harmonic phonons (r2SCAN, with PBEsol+U's Born charges) gives Al<sub>24</sub>Ga<sub>7</sub>FeN<sub>32</sub> (Cm, #8) (element: Fe) a frequency of the lowest-lying optic mode at the Brillouin-zone centre (r²SCAN, imaginary taken as negative) of 161 cm⁻¹, an ω<sub>max</sub>(Γ) (r2SCAN, no LO-TO splitting) of 817 cm⁻¹, a lowest wavenumber of the cell-doubling phonons calculated with r2SCAN (negative if imaginary) of 105 cm⁻¹, a r2SCAN most negative phonon frequency (0 if no imaginary modes) of 0 cm⁻¹, an upper limit of the r2SCAN phonon spectrum of 864 cm⁻¹ and a mode-averaged phonon frequency ω<sub>avg</sub> from the r2SCAN meta-GGA of 502 cm⁻¹.

r2SCAN, harmonic predicts that Ca3AsN (Pnma) has a frequency of the lowest-lying optic mode at the Brillouin-zone centre (r²SCAN, imaginary taken as negative) of 41 cm⁻¹, an ω<sub>max</sub>(Γ) (r2SCAN, no LO-TO splitting) of 501 cm⁻¹, a lowest wavenumber of the cell-doubling phonons calculated with r2SCAN (negative if imaginary) of 37 cm⁻¹, a r2SCAN most negative phonon frequency (0 if no imaginary modes) of 0 cm⁻¹, an upper limit of the r2SCAN phonon spectrum of 502 cm⁻¹ and a mode-averaged phonon frequency ω<sub>avg</sub> from the r2SCAN meta-GGA of 214 cm⁻¹.

r2SCAN, harmonic gives AlSc<sub>17</sub>Cu<sub>18</sub>O<sub>36</sub> (P-3m1, #164) (element: Al) a frequency of the lowest-lying optic mode at the Brillouin-zone centre (r²SCAN, imaginary taken as negative) of 53 cm⁻¹, an ω<sub>max</sub>(Γ) (r2SCAN, no LO-TO splitting) of 749 cm⁻¹, a lowest wavenumber of the cell-doubling phonons calculated with r2SCAN (negative if imaginary) of 32 cm⁻¹, a r2SCAN most negative phonon frequency (0 if no imaginary modes) of 0 cm⁻¹, an upper limit of the r2SCAN phonon spectrum of 751 cm⁻¹ and a mode-averaged phonon frequency ω<sub>avg</sub> from the r2SCAN meta-GGA of 338 cm⁻¹.

r2SCAN, harmonic predicts that Mg4Al3Cr4SbS16 (P2/m) (element: Sb) has a frequency of the lowest-lying optic mode at the Brillouin-zone centre (r²SCAN, imaginary taken as negative) of 70 cm⁻¹, an ω<sub>max</sub>(Γ) (r2SCAN, no LO-TO splitting) of 413 cm⁻¹, a lowest wavenumber of the cell-doubling phonons calculated with r2SCAN (negative if imaginary) of 52 cm⁻¹, a r2SCAN most negative phonon frequency (0 if no imaginary modes) of 0 cm⁻¹, an upper limit of the r2SCAN phonon spectrum of 428 cm⁻¹ and a mode-averaged phonon frequency ω<sub>avg</sub> from the r2SCAN meta-GGA of 251 cm⁻¹.

r2SCAN, harmonic gives AgZn2InS4 (I-42m) a frequency of the lowest-lying optic mode at the Brillouin-zone centre (r²SCAN, imaginary taken as negative) of 56 cm⁻¹, an ω<sub>max</sub>(Γ) (r2SCAN, no LO-TO splitting) of 334 cm⁻¹, a lowest wavenumber of the cell-doubling phonons calculated with r2SCAN (negative if imaginary) of 42 cm⁻¹, a r2SCAN most negative phonon frequency (0 if no imaginary modes) of 0 cm⁻¹, an upper limit of the r2SCAN phonon spectrum of 356 cm⁻¹ and a mode-averaged phonon frequency ω<sub>avg</sub> from the r2SCAN meta-GGA of 192 cm⁻¹.

r2SCAN, harmonic gives Mg<sub>3</sub>CaSi<sub>4</sub>O<sub>12</sub> (C2, #5) a frequency of the lowest-lying optic mode at the Brillouin-zone centre (r²SCAN, imaginary taken as negative) of 119 cm⁻¹, an ω<sub>max</sub>(Γ) (r2SCAN, no LO-TO splitting) of 1056 cm⁻¹, a lowest wavenumber of the cell-doubling phonons calculated with r2SCAN (negative if imaginary) of 68 cm⁻¹, a r2SCAN most negative phonon frequency (0 if no imaginary modes) of 0 cm⁻¹, an upper limit of the r2SCAN phonon spectrum of 1139 cm⁻¹ and a mode-averaged phonon frequency ω<sub>avg</sub> from the r2SCAN meta-GGA of 489 cm⁻¹.

r2SCAN, harmonic predicts that B2 RhY (Pm-3m, #221) has a frequency of the lowest-lying optic mode at the Brillouin-zone centre (r²SCAN, imaginary taken as negative) of 144 cm⁻¹, an ω<sub>max</sub>(Γ) (r2SCAN, no LO-TO splitting) of 144 cm⁻¹, a lowest wavenumber of the cell-doubling phonons calculated with r2SCAN (negative if imaginary) of 87 cm⁻¹, a r2SCAN most negative phonon frequency (0 if no imaginary modes) of 0 cm⁻¹, an upper limit of the r2SCAN phonon spectrum of 214 cm⁻¹ and a mode-averaged phonon frequency ω<sub>avg</sub> from the r2SCAN meta-GGA of 128 cm⁻¹.

r2SCAN, harmonic gives RuTaO4 (I41md) a frequency of the lowest-lying optic mode at the Brillouin-zone centre (r²SCAN, imaginary taken as negative) of 126 cm⁻¹, an ω<sub>max</sub>(Γ) (r2SCAN, no LO-TO splitting) of 803 cm⁻¹, a lowest wavenumber of the cell-doubling phonons calculated with r2SCAN (negative if imaginary) of 59 cm⁻¹, a r2SCAN most negative phonon frequency (0 if no imaginary modes) of 0 cm⁻¹, an upper limit of the r2SCAN phonon spectrum of 806 cm⁻¹ and a mode-averaged phonon frequency ω<sub>avg</sub> from the r2SCAN meta-GGA of 380 cm⁻¹.

r2SCAN, harmonic gives orthorhombic dicalcium silicide a frequency of the lowest-lying optic mode at the Brillouin-zone centre (r²SCAN, imaginary taken as negative) of 94 cm⁻¹, an ω<sub>max</sub>(Γ) (r2SCAN, no LO-TO splitting) of 270 cm⁻¹, a lowest wavenumber of the cell-doubling phonons calculated with r2SCAN (negative if imaginary) of 55 cm⁻¹, a r2SCAN most negative phonon frequency (0 if no imaginary modes) of 0 cm⁻¹, an upper limit of the r2SCAN phonon spectrum of 303 cm⁻¹ and a mode-averaged phonon frequency ω<sub>avg</sub> from the r2SCAN meta-GGA of 172 cm⁻¹.

r2SCAN, harmonic gives nickel germanide (P4/nmm, #129) a frequency of the lowest-lying optic mode at the Brillouin-zone centre (r²SCAN, imaginary taken as negative) of 126 cm⁻¹, an ω<sub>max</sub>(Γ) (r2SCAN, no LO-TO splitting) of 287 cm⁻¹, a lowest wavenumber of the cell-doubling phonons calculated with r2SCAN (negative if imaginary) of 67 cm⁻¹, a r2SCAN most negative phonon frequency (0 if no imaginary modes) of 0 cm⁻¹, an upper limit of the r2SCAN phonon spectrum of 289 cm⁻¹ and a mode-averaged phonon frequency ω<sub>avg</sub> from the r2SCAN meta-GGA of 170 cm⁻¹.

r2SCAN, harmonic gives Zr<sub>4</sub>ZnN<sub>3</sub> (P6<sub>3</sub>/mmc, #194) a frequency of the lowest-lying optic mode at the Brillouin-zone centre (r²SCAN, imaginary taken as negative) of 40 cm⁻¹, an ω<sub>max</sub>(Γ) (r2SCAN, no LO-TO splitting) of 526 cm⁻¹, a lowest wavenumber of the cell-doubling phonons calculated with r2SCAN (negative if imaginary) of 25 cm⁻¹, a r2SCAN most negative phonon frequency (0 if no imaginary modes) of 0 cm⁻¹, an upper limit of the r2SCAN phonon spectrum of 526 cm⁻¹ and a mode-averaged phonon frequency ω<sub>avg</sub> from the r2SCAN meta-GGA of 288 cm⁻¹.

r2SCAN, harmonic predicts that ordered Hf<sub>0.75</sub>Zr<sub>0.25</sub>O<sub>2</sub> (I-42m, #121) has a frequency of the lowest-lying optic mode at the Brillouin-zone centre (r²SCAN, imaginary taken as negative) of 55 cm⁻¹, an ω<sub>max</sub>(Γ) (r2SCAN, no LO-TO splitting) of 718 cm⁻¹, a lowest wavenumber of the cell-doubling phonons calculated with r2SCAN (negative if imaginary) of 28 cm⁻¹, a r2SCAN most negative phonon frequency (0 if no imaginary modes) of 0 cm⁻¹, an upper limit of the r2SCAN phonon spectrum of 730 cm⁻¹ and a mode-averaged phonon frequency ω<sub>avg</sub> from the r2SCAN meta-GGA of 360 cm⁻¹.

r2SCAN, harmonic gives LuHfN2 (R-3m) a frequency of the lowest-lying optic mode at the Brillouin-zone centre (r²SCAN, imaginary taken as negative) of 119 cm⁻¹, an ω<sub>max</sub>(Γ) (r2SCAN, no LO-TO splitting) of 574 cm⁻¹, a lowest wavenumber of the cell-doubling phonons calculated with r2SCAN (negative if imaginary) of 91 cm⁻¹, a r2SCAN most negative phonon frequency (0 if no imaginary modes) of 0 cm⁻¹, an upper limit of the r2SCAN phonon spectrum of 574 cm⁻¹ and a mode-averaged phonon frequency ω<sub>avg</sub> from the r2SCAN meta-GGA of 319 cm⁻¹.

r2SCAN, harmonic predicts that Cu<sub>8</sub>Si (I4/mmm, #139) has a frequency of the lowest-lying optic mode at the Brillouin-zone centre (r²SCAN, imaginary taken as negative) of 132 cm⁻¹, an ω<sub>max</sub>(Γ) (r2SCAN, no LO-TO splitting) of 278 cm⁻¹, a lowest wavenumber of the cell-doubling phonons calculated with r2SCAN (negative if imaginary) of 64 cm⁻¹, a r2SCAN most negative phonon frequency (0 if no imaginary modes) of 0 cm⁻¹, an upper limit of the r2SCAN phonon spectrum of 296 cm⁻¹ and a mode-averaged phonon frequency ω<sub>avg</sub> from the r2SCAN meta-GGA of 176 cm⁻¹.

r2SCAN, harmonic predicts that layered perovskite distrontium ruthenate (I4/mmm, #139) has a frequency of the lowest-lying optic mode at the Brillouin-zone centre (r²SCAN, imaginary taken as negative) of 111 cm⁻¹, an ω<sub>max</sub>(Γ) (r2SCAN, no LO-TO splitting) of 631 cm⁻¹, a lowest wavenumber of the cell-doubling phonons calculated with r2SCAN (negative if imaginary) of -124 cm⁻¹, a r2SCAN most negative phonon frequency (0 if no imaginary modes) of -124 cm⁻¹ and an upper limit of the r2SCAN phonon spectrum of 761 cm⁻¹. As measured, it has a highest zone-centre phonon of 670 cm⁻¹ (Ruddlesden-Popper n=1, single crystal, far-infrared reflectivity with Kramers-Kronig analysis).

r2SCAN+rVV10, harmonic gives AlTi<sub>3</sub>B<sub>4</sub> (P-6m2, #187) a frequency of the lowest-lying optic mode at the Brillouin-zone centre (r²SCAN, imaginary taken as negative) of 169 cm⁻¹, an ω<sub>max</sub>(Γ) (r2SCAN, no LO-TO splitting) of 934 cm⁻¹, a lowest wavenumber of the cell-doubling phonons calculated with r2SCAN (negative if imaginary) of 77 cm⁻¹, a r2SCAN most negative phonon frequency (0 if no imaginary modes) of 0 cm⁻¹, an upper limit of the r2SCAN phonon spectrum of 934 cm⁻¹ and a mode-averaged phonon frequency ω<sub>avg</sub> from the r2SCAN meta-GGA of 481 cm⁻¹.

r2SCAN, harmonic gives CdTi<sub>2</sub> (I4/mmm, #139) a frequency of the lowest-lying optic mode at the Brillouin-zone centre (r²SCAN, imaginary taken as negative) of 105 cm⁻¹, an ω<sub>max</sub>(Γ) (r2SCAN, no LO-TO splitting) of 280 cm⁻¹, a lowest wavenumber of the cell-doubling phonons calculated with r2SCAN (negative if imaginary) of 65 cm⁻¹, a r2SCAN most negative phonon frequency (0 if no imaginary modes) of 0 cm⁻¹, an upper limit of the r2SCAN phonon spectrum of 302 cm⁻¹ and a mode-averaged phonon frequency ω<sub>avg</sub> from the r2SCAN meta-GGA of 180 cm⁻¹.

r2SCAN, harmonic predicts that HoTaN2 (P63/mmc) has a frequency of the lowest-lying optic mode at the Brillouin-zone centre (r²SCAN, imaginary taken as negative) of 88 cm⁻¹, an ω<sub>max</sub>(Γ) (r2SCAN, no LO-TO splitting) of 673 cm⁻¹, a lowest wavenumber of the cell-doubling phonons calculated with r2SCAN (negative if imaginary) of 54 cm⁻¹, a r2SCAN most negative phonon frequency (0 if no imaginary modes) of 0 cm⁻¹, an upper limit of the r2SCAN phonon spectrum of 674 cm⁻¹ and a mode-averaged phonon frequency ω<sub>avg</sub> from the r2SCAN meta-GGA of 355 cm⁻¹.

r2SCAN, harmonic gives inverse spinel Mg2TiO4 (Imma) a frequency of the lowest-lying optic mode at the Brillouin-zone centre (r²SCAN, imaginary taken as negative) of -37 cm⁻¹, an ω<sub>max</sub>(Γ) (r2SCAN, no LO-TO splitting) of 702 cm⁻¹, a lowest wavenumber of the cell-doubling phonons calculated with r2SCAN (negative if imaginary) of -28 cm⁻¹, a r2SCAN most negative phonon frequency (0 if no imaginary modes) of -37 cm⁻¹ and an upper limit of the r2SCAN phonon spectrum of 802 cm⁻¹. When Mg2TiO4 (alloy, Fd-3m) is measured, the highest zone-centre phonon is 728 cm⁻¹ (Raman spectroscopy).

r2SCAN, harmonic gives Sc3ZnO (Pm-3m) a frequency of the lowest-lying optic mode at the Brillouin-zone centre (r²SCAN, imaginary taken as negative) of 144 cm⁻¹, an ω<sub>max</sub>(Γ) (r2SCAN, no LO-TO splitting) of 506 cm⁻¹, a lowest wavenumber of the cell-doubling phonons calculated with r2SCAN (negative if imaginary) of 32 cm⁻¹, a r2SCAN most negative phonon frequency (0 if no imaginary modes) of 0 cm⁻¹, an upper limit of the r2SCAN phonon spectrum of 506 cm⁻¹ and a mode-averaged phonon frequency ω<sub>avg</sub> from the r2SCAN meta-GGA of 242 cm⁻¹.

r2SCAN, harmonic predicts that Li2Ag6Al (P42/mnm) has a frequency of the lowest-lying optic mode at the Brillouin-zone centre (r²SCAN, imaginary taken as negative) of 36 cm⁻¹, an ω<sub>max</sub>(Γ) (r2SCAN, no LO-TO splitting) of 335 cm⁻¹, a lowest wavenumber of the cell-doubling phonons calculated with r2SCAN (negative if imaginary) of 21 cm⁻¹, a r2SCAN most negative phonon frequency (0 if no imaginary modes) of 0 cm⁻¹, an upper limit of the r2SCAN phonon spectrum of 336 cm⁻¹ and a mode-averaged phonon frequency ω<sub>avg</sub> from the r2SCAN meta-GGA of 161 cm⁻¹.

r2SCAN+rVV10, harmonic predicts that aluminum arsenite (R-3, #148) has a frequency of the lowest-lying optic mode at the Brillouin-zone centre (r²SCAN, imaginary taken as negative) of 192 cm⁻¹, an ω<sub>max</sub>(Γ) (r2SCAN, no LO-TO splitting) of 811 cm⁻¹, a lowest wavenumber of the cell-doubling phonons calculated with r2SCAN (negative if imaginary) of 26 cm⁻¹, a r2SCAN most negative phonon frequency (0 if no imaginary modes) of 0 cm⁻¹, an upper limit of the r2SCAN phonon spectrum of 854 cm⁻¹ and a mode-averaged phonon frequency ω<sub>avg</sub> from the r2SCAN meta-GGA of 438 cm⁻¹.

r2SCAN, harmonic predicts that Cu<sub>3</sub>Ni<sub>4</sub>Si (I4/mmm, #139) has a frequency of the lowest-lying optic mode at the Brillouin-zone centre (r²SCAN, imaginary taken as negative) of 162 cm⁻¹, an ω<sub>max</sub>(Γ) (r2SCAN, no LO-TO splitting) of 327 cm⁻¹, a lowest wavenumber of the cell-doubling phonons calculated with r2SCAN (negative if imaginary) of 65 cm⁻¹, a r2SCAN most negative phonon frequency (0 if no imaginary modes) of 0 cm⁻¹, an upper limit of the r2SCAN phonon spectrum of 345 cm⁻¹ and a mode-averaged phonon frequency ω<sub>avg</sub> from the r2SCAN meta-GGA of 208 cm⁻¹.

r2SCAN, harmonic gives AlGa<sub>3</sub>Pd<sub>9</sub>Mn<sub>3</sub> (P4/mmm, #123) a frequency of the lowest-lying optic mode at the Brillouin-zone centre (r²SCAN, imaginary taken as negative) of 22 cm⁻¹, an ω<sub>max</sub>(Γ) (r2SCAN, no LO-TO splitting) of 299 cm⁻¹, a lowest wavenumber of the cell-doubling phonons calculated with r2SCAN (negative if imaginary) of 24 cm⁻¹, a r2SCAN most negative phonon frequency (0 if no imaginary modes) of 0 cm⁻¹, an upper limit of the r2SCAN phonon spectrum of 299 cm⁻¹ and a mode-averaged phonon frequency ω<sub>avg</sub> from the r2SCAN meta-GGA of 151 cm⁻¹.